Calculated properties

We ran DFT (LDA) on Zr2Mg8As3Se7 (P-6m2, No. 187) and found that its average volume per atom is 19.6 Å3/atom.
We ran DFT (r2SCAN) on Ni12Hf5 (I-4m2, No. 119) and found that its average volume per atom is 13.8 Å3/atom.
We ran r2SCAN+rVV10 on IrRuF8 (C2, No. 5) and found that its average volume per atom is 12.4 Å3/atom.
When BiPd5 (Cmme, No. 67) is calculated with DFT (r2SCAN), the average volume per atom is 16.4 Å3/atom.
We ran DFT (PBE) on CaGeB2O6 (R-3, No. 148) and found that its average volume per atom is 10.4 Å3/atom.
We ran DFT (PBE) on SiO2 (C2/c, No. 15) and found that its average volume per atom is 13.8 Å3/atom. Measurements on SiO2 (C2/c) find a volume of 12.67 Å³/atom (298 K, diffraction).
We ran DFT (r2SCAN) on MoTiC2 (P63/mmc, No. 194) and found that its average volume per atom is 10.5 Å3/atom.
When Nb3Zr (P4/nmm, No. 129) is calculated with DFT (r2SCAN), the average volume per atom is 19.3 Å3/atom.
When MgCa4O5 (Cm, No. 8) (no spin) is calculated with r2SCAN+U, the average volume per atom is 13.1 Å3/atom.
We ran DFT (r2SCAN) on CdBiF6 (P42/m, No. 84) and found that its average volume per atom is 13.4 Å3/atom.
When CdBaOTe (P63mc, No. 186) is calculated with HSEsol, the average volume per atom is 27.3 Å3/atom.
We ran r2SCAN+U on Mn2OF3 (Cmcm, No. 63) and found that its average volume per atom is 11.9 Å3/atom.
We ran r2SCAN+rVV10 on Yb2LuCuSe4 (Cmc21) and found that its average volume per atom is 22.7 Å3/atom.
We ran DFT (r2SCAN) on RhOsHf2P2 (P21/m, No. 11) and found that its average volume per atom is 15.0 Å3/atom.
We ran DFT (PBE) on Al2CdS4 (R3m, No. 160) and found that its average volume per atom is 20.1 Å3/atom. When Al2CdS4 (I-4) is measured, the volume is 22.82 Å³/atom (diffraction).
When Mo2VSi6 (Fmmm, No. 69) (no spin) is calculated with DFT (r2SCAN), the average volume per atom is 13.1 Å3/atom.
When InKP2S7 (C2, No. 5) is calculated with DFT (r2SCAN), the average volume per atom is 25.6 Å3/atom. Experimentally, InKP2S7 (C2) has a volume of 24.74 Å³/atom (diffraction).
When V5Li2F12 (R-3, No. 148) is calculated with r2SCAN+rVV10, the average volume per atom is 11.6 Å3/atom.
We ran DFT (r2SCAN) on CaKH3 (Pnma, No. 62) and found that its average volume per atom is 17.5 Å3/atom.
We ran DFT (r2SCAN) on VMgO3 (Cmcm, No. 63) and found that its average volume per atom is 10.1 Å3/atom. Measurements on VMgO3 (Cmmm) find a volume of 13.88 Å³/atom (diffraction).
When UPS (Imma, No. 74) is calculated with DFT (r2SCAN), the average volume per atom is 20.3 Å3/atom. In experiments on UPS (P4/nmm), the volume is 19.34 Å³/atom (diffraction).
When MnLiP (P42/mmc, No. 131) is calculated with r2SCAN+rVV10, the average volume per atom is 15.7 Å3/atom.
When MnCsSbO4 (P4/nmm, No. 129) is calculated with r2SCAN+U, the average volume per atom is 15.3 Å3/atom.
We ran DFT (r2SCAN) on Rh2MnTi (P4/mmm, No. 123) and found that its average volume per atom is 14.5 Å3/atom.